DFT results

Task: estimate the SevenNet-l3i5 (machine-learned potential) result for CCdSc3 in Pm-3m.
Answer: shear modulus (Hill average) 45.60 GPa, Young's modulus (Hill average) 117.2 GPa, elastic constant C11 174.6 GPa, elastic constant C12 48.96 GPa and elastic constant C44 36.73 GPa

Task: estimate the rev-vdW-DF2 result for a two-dimensional (2D) nanosheet of 2H-Te2V in P63/mmc (4 layers).
Answer: mean distance to the nearest neighbour 2.704 Å, height between the outermost atoms 23.96 Å and mean spacing of the layers 6.819 Å

Task: estimate the DFT-PBEsol result for a C-on-N substitution (site 5 of 6) in Al5GaN6 in P3m1 (1 in 24).
Answer: substitution energy 4.00 eV

Q: What does DFT-PBE give for a P-on-Si substitution (site 3 of 3) in 6H-CSi in P63mc (16.7% P)?
A: The lattice constant a is 3.099 Å, the lattice constant c is 14.99 Å, the mean distance from the doped site to its 4 nearest neighbours is 1.855 Å and the change in volume per atom is -1.053 %.

Task: estimate the PET-OMat-S (machine-learned potential) result for CdHgSTe in R3m.
Answer: bulk modulus 38 GPa

Q: What does DFT-PBEsol give for a neutral vacant Zn site (site 1 of 3) in CdHgS5Zn3 in Cm (30-atom cell)?
A: The mean outward shift of the defect site's first shell of neighbours is -0.037 Å and the largest shift of a host atom is 0.287 Å.

Task: estimate the optB88-vdW result for an O-on-F substitution (next to 3 Ca, 6 F and 1 Pb) in Ca3F8Pb in Cmmm (1 in 16) (remark: doubtful: it includes the strain energy of another functional's geometry).
Answer: substitution energy 3.78 eV

Q: What does DFT (r2SCAN) give for ordered Cs0.25Rb0.75H in Pm-3m?
A: The static dielectric constant is 8.6.

Task: estimate the DFT-PBEsol result for a sheet of HfSnSe4.
Answer: work function 5.86 eV

Q: What does PBE+D3(BJ) give for FeGa7Se8 in P3m1 (close pair)?
A: The lattice constant a is 7.550 Å, the lattice constant c is 15.47 Å and the shortest distance between the two Fe atoms is 2.177 Å.

Task: estimate the DFT (r2SCAN) result for a neutral vacant Ta site in ordered Ta0.5Nb0.5C in P4/mmm (32-atom cell, from the pure elements) (remark: doubtful).
Answer: formation energy 4.13 eV

Q: What does LAK give for N4O3Si3Y2 melilite (remark: doubtful: it includes the strain energy of another functional's geometry)?
A: The formation energy is -2.36 eV per atom.

Q: What does DFT-PBE give for CdNSbSi in P3m1?
A: The volume is 21.7 Å³ per atom.

Task: estimate the PBEsol+D3 result for neutral antisite As on the In sublattice in AlAs2In2P in Cm (30-atom cell, from the pure elements) (remark: doubtful: it includes the strain energy of another functional's geometry).
Answer: formation energy 1.59 eV

In experiments on CuInP2Se6 (P-31c), a = 6.395 Å (trigonal).
Task: estimate the PBE+D3(BJ) result for CuInP2Se6 in P-31c.
Answer: lattice constant a 6.356 Å, lattice constant c 12.97 Å, density 5.225 g/cm³, mean distance to the nearest neighbour 2.315 Å and mean spacing of the layers 6.487 Å

Task: estimate the DFT-PBEsol result for a Se-on-Cl substitution in ordered Cs0.5Rb0.5Cl in P4/mmm (1 in 16).
Answer: net spin moment of the cell 0.998 μB

Q: What does MACE-MPA-0 (machine-learned potential) give for the (11-20) surface of In2AlSbAs2 in P3m1 (6.6 Å film)?
A: The surface energy is 0.40 J/m².

Task: estimate the MACE-MPA-0 (machine-learned potential) result for MoNW in Imma.
Answer: volume 12.2 Å³ per atom

Q: What does DFT-PBE give for a neutral Al vacancy (site 3 of 4) in InGaAl4N6 in P3m1 (36-atom cell, from the pure elements) (remark: doubtful)?
A: The formation energy is 8.71 eV.

Q: What does vdW-DF give for a neutral Cd vacancy (next to 1 Se and 3 Te) in Cd2SeTe in R3m (28-atom cell) (remark: doubtful: the moment doesn't fit the electron count, so bands are partly filled on this k-mesh)?
A: The net spin moment of the cell is 0.745 μB and the largest spin moment on one atom is 0.170 μB.

Q: What does DFT-PBE give for C4Nb3Zr (11-20) in R-3m (4.8 Å film)?
A: The work function is 3.82 eV.

Task: estimate the PET-MAD-S 1.6 (machine-learned potential) result for Al3GaIn2P6 in Cm.
Answer: volume 22.1 Å³ per atom

Task: estimate the DFT-PBEsol result for fluorite-type Al2Cu in Fm-3m.
Answer: lattice constant a 5.731 Å

Task: estimate the DFT-PBEsol result for a film with its surfaces parallel to the (001) planes of MnS (about 12 Å thick, with Fe for the outermost Mn).
Answer: mean distance to the nearest neighbour 2.360 Å, height between the outermost atoms 9.937 Å and distance from a replaced site to the nearest atom of the rest of the film 2.292 Å

When GaSe (phase not stated) is measured, the electron affinity is 3.35 eV.
Q: What does HSE06@PBE give for a two-dimensional (2D) nanosheet of GaSe in P-6m2 (2 layers)?
A: The electron affinity is 3.60 eV.

Task: estimate the HSE03 result for a two-dimensional (2D) nanosheet of S2Sc2Se.
Answer: ionization potential 6.87 eV

Q: What does PET-OMat-S (machine-learned potential) give for a Fe-on-Co substitution (site 2 of 2) in Co3Ni2Si10 in C2/m (1 in 6)?
A: The substitution energy is 0.53 eV.

Task: estimate the PET-OMat-S (machine-learned potential) result for MnSb2Si (11-20) in P3m1 (8.1 Å film).
Answer: surface energy 0.18 J/m²

Q: What does DFT-PBEsol give for the (11-20) surface of AlTaCSi in R3m (4.5 Å film)?
A: The work function is 4.12 eV.

Measurements on SiO2 (quartz, P3121) find a mean surface energy of 0.78 J/m² (powder).
Task: estimate the PBE+D3(BJ) result for the (0001) surface of alpha-quartz SiO2 in P3221 (9.2 Å film) (remark: doubtful: it includes the strain energy of another functional's geometry).
Answer: surface energy 2.25 J/m²

Q: What does DFT-PBEsol give for Pd2GeSi in Pmn21?
A: The volume is 15.2 Å³ per atom.

Experimentally, O2Ti (P42/mnm) has an ionisation energy of 7.36 eV (single crystal, (001) face, photoelectron spectroscopy).
Q: What does hybrid DFT (HSE06) give for rutile O2Ti (100) (9.2 Å film)?
A: The ionization potential is 8.74 eV.